First-principles data

Measurements on FeGeO3 (C2/c) find a volume of 11.36 Å³/atom (diffraction). r2SCAN+U predicts that FeGeO3 (iron metagermanate) [P1, No. 1] has a V/N of 10 A^3/atom.
r2SCAN+rVV10 predicts that Ti3LiAs2Te2 [R-3m, No. 166] has a V/N of 20 A^3/atom.
r2SCAN+U gives VTi2NaO6 [C2/m, No. 12] a V/N of 11 A^3/atom.
r2SCANh predicts that KBeNbO4 [P63] has a V/N of 15 A^3/atom.
PBE predicts that Tl4CsCl5 [I4/m, No. 87] has a V/N of 37 A^3/atom.
PBE gives LuKO2 [P63/mmc, No. 194] a V/N of 16 A^3/atom.
PBEsol gives BiV15 [Fm-3, No. 202] a V/N of 14 A^3/atom.
In the lab, NdCoO3 (Pm-3m) shows a volume of 10.72 Å³/atom (diffraction). r2SCAN+U gives orthorhombic perovskite neodymium cobaltate a V/N of 11 A^3/atom.
PBE gives TaTl2NaS4 [Ama2, No. 40] a V/N of 28 A^3/atom.
r2SCAN+U predicts that Mo7O43P12 [Amm2, No. 38] has a V/N of 14 A^3/atom.
r2SCAN+rVV10 predicts that Cd2GeS4 [Fd-3m, No. 227] has a V/N of 21 A^3/atom.
r2SCAN gives Al2SiO2N2 [Pm] a V/N of 11 A^3/atom.
r2SCAN predicts that CuLiRb2Cl6 [Fm-3m, No. 225] has a V/N of 24 A^3/atom.
PBE predicts that HfCrScO5 [Cmc21, No. 36] has a V/N of 13 A^3/atom.
r2SCAN+D4 gives RhSbSe [P213, No. 198] a V/N of 20 A^3/atom.
r2SCAN gives Sn2AuSr [Cmcm, No. 63] a V/N of 28 A^3/atom.